First-principles data

We ran DFT (r2SCAN) on NaAlSi (No. 129) and found that its average volume per atom is 20.6 Å^3/atom. Experiment gives it a volume of 21.03 Å³/atom (diffraction).

When ScAg2GaS4 (C2) (C2 order) is calculated with DSH, the calculated energy gap is 3.16 eV.

When LuSb2O4Cl (No. 123) is calculated with DFT (r2SCAN), the θD from elastic constants is 351.9 K.

We ran hybrid DFT (HSE06) on Sc4CoCu3 (No. 123) and found that its average volume per atom is 17.2 Å^3/atom.